Calculated properties

Compound & Space group & Case & expt. & Method & Result \\
\hline
HgLi4S3 & C2/m & - & - & DFT-r2SCAN & bulk elastic modulus 19 GPa \\
B2Fe2Y & I4/mmm & compare: mixture & - & DFT (LDA) & DFT-LDA atomic volume 11.54 A^3/atom; LDA formation energy -0.490 eV per atom; maximum local magnetic moment (LDA) 0.43 Bohr magnetons \\
AuBeCsS2 & Cccm & - & - & HSEsol & E_form -0.97 eV per atom \\
Cr2Mn3O8 & P1 & - & - & DFT-r2SCAN & mass per unit volume 5.17 g/cm3; energy above the convex hull of competing phases 43 meV per atom; cohesive energy of the solid 5.19 eV per atom \\
CaF4Lu2O2 & I4/mmm & - & - & DFT-HSE06 & E_form -3.98 eV per atom \\
BCsO4Si & Pnma & - & - & r2SCAN0 & E_form -2.77 eV per atom \\
double perovskite Ba2MnMoO6 & - & - & volume 13.69 Å³/atom (diffraction) & DFT-r2SCAN & average volume per atom 13.7 A^3/atom \\
cubic CoO & Fm-3m & - & - & r2SCAN+U & calculated minimum vertical gap between the valence and conduction bands 2.97 eV \\